Calculations on chalcopyrite TlCuSe₂ with B3LYP yield a mean atomic volume of 27.3 A^3/atom. As measured, it has a volume of 24.81 Å³/atom (diffraction).
Calculations on Pb₄V₂O₄(Se₂O₅)(SeO₃)₄ (Fdd2, orthorhombic) with r2SCAN+D4 yield a formation energy of -1.40 eV atom⁻¹.
With DFT-LDA, we obtain for orthorhombic PdSe₂ a mean atomic volume of 18.9 A^3/atom. As measured, it has a volume of 21.20 Å³/atom (diffraction).
Calculations on Cu (Fm-3m, cubic) with r2SCAN+D4 yield a cell length a of 3.560 Å. Experimentally, Cu (Fm-3m) has a = 3.615 Å (fcc).
With optB86b-vdW, we obtain for chalcopyrite MgSiP₂ a cell length a of 5.735 Å and a c lattice constant of 10.194 Å. In experiments on it, a = 5.721 Å (chalcopyrite, 298 K).
With revPBE, we obtain for pyrochlore Y₂Ti₂O₇ (Fd-3m, cubic) a bulk modulus B of 176 GPa. In the lab, Y2Ti2O7 (Fd-3m) shows a bulk modulus of 170.7 GPa (single crystal, resonant ultrasound spectroscopy).
Calculations on CsCl-type RuAl with r2SCANh yield a shear modulus (isotropic average) of 119 GPa, an orientation-averaged Young's modulus of 304 GPa, an orientation-averaged Poisson's ratio of 0.280, a c11 of 360 GPa, a c12 of 165 GPa and a c13 of 165 GPa. Experimentally, RuAl (Pm-3m) has a shear modulus of 106 GPa (polycrystal, experimental column of Table 8), a Young's modulus of 267 GPa (B2) and a Poisson's ratio of 0.28 (polycrystal, experimental column of Table 8).
Calculations on nickelphosphide (Ni₃P) with r2SCAN meta-GGA yield a mean atomic volume of 10.6 A^3/atom. Measurements on it find a volume of 10.98 Å³/atom (diffraction).
With optB88-vdW, we obtain for ZrS₃ (P2₁/m, monoclinic) (remark: without LO-TO splitting) a highest phonon wavenumber at q = 0 (without LO–TO splitting) of 499 cm⁻¹. As measured, ZrS3 (P21/m) has a highest zone-centre phonon of 527 cm⁻¹ (monoclinic ZrS3 type, Raman spectroscopy).
With HSE06+D3, we obtain for Tl₆SeI₄ (P4/mnc, tetragonal) a cell length a of 9.000 Å and a c lattice constant of 9.588 Å. As measured, it has a = 9.18, c = 9.68 Å.
Calculations on beta-Ge₃N₄ (P6₃/m, hexagonal) with rev-vdW-DF2 yield a mean atomic volume of 12.6 A^3/atom.
With r2SCAN+rVV10, we obtain for PdCrO₂ (R-3m, rhombohedral) a mean atomic volume of 11.0 A^3/atom.
With HSE06 hybrid DFT, we obtain for MgGa2S4 (C2/c) (remark: of the electrons alone, at long wavelengths) an optical index n of 2.23 and an optical anisotropy Δn of 0.0846.
With BEEF-vdW, we obtain for La2Ti2O7 (P21) a computed direct band gap of 3.01 eV. In experiments on it, the optical gap is 4.0 eV.
Calculations on Heusler Ni₂MnSn with rVV10 yield a Ni spin moment of 0.24 μ_B and a Mn spin moment of 3.47 μ_B.
Calculations on CrP₄ (C2/c, monoclinic) with BLYP yield a cell length a of 5.301 Å, a lattice constant b of 11.013 Å, a c lattice constant of 6.048 Å and a crystallographic angle β of 111.42 °. Experiment gives it a = 5.191, b = 10.76, c = 5.771 Å (on the paper's own axes).
Calculations on CeRhIn5 (P4/mmm) with MS2 yield a mean atomic volume of 23.1 A^3/atom.
Calculations on B2 RuGa (Pm-3m, cubic) with HSE06+D3 yield a formation energy of -0.52 eV atom⁻¹. Measurements on it find a formation enthalpy of -70.8 kJ/mol (give or take 0.024, by direct synthesis calorimetry).
Calculations on YMnO3 (P63cm) (on the r2SCAN+U structure) with PBE0 yield a computed band gap of 3.35 eV. In the lab, it shows an optical gap of 1.35 eV (powder, absorption edge).
With HSEsol, we obtain for orthorhombic BaI2 (Pnma) a mean atomic volume of 40.9 A^3/atom. When it is measured, the volume is 42.18 Å³/atom (diffraction).
With B3LYP, we obtain for celestine (SrSO4) (Pnma) an ε_inf of 2.56.
Calculations on YbCl₂ (Pbca, orthorhombic) with BLYP yield a mean atomic volume of 27.4 A^3/atom. As measured, YbCl2 (Pbca) has a volume of 25.61 Å³/atom (diffraction).
Calculations on La₃S₄ (I-43d, cubic) with PET-OMat, Reuss's bound at 300 K, on a structure that the potential relaxed and DFT didn't yield a bulk modulus B of 70 GPa. As measured, it has a bulk modulus of 71.3 GPa (experimental value quoted in Table 1).
Calculations on MnGeAs2 (I-42d) (on the r2SCAN structure) with LC-ωPBE yield a computed band gap of 5.96 eV.